{"formula": "HfZr2N3", "sg": "P2/m", "case": "biaxial ε∥ = +1.5%, (001) plane", "xc": "r²SCAN", "density of states N(E) averaged over approximately EF ± 0.4 eV [states/eV per atom]": 0.316, "strain energy per atom [meV atom⁻¹]": 7.704, "mean biaxial stress (tension positive) [GPa]": 6.686}
{"formula": "rosiaite-type NiSb2O6", "sg": "P-31m", "xc": "WC", "largest local spin magnetic moment μ_spin [μ_B]": 1.607, "lab value": "NiSb2O6 (P42/mnm): ordered moment 1.6 μB (for Ni, 1.5 K, neutron powder diffraction)"}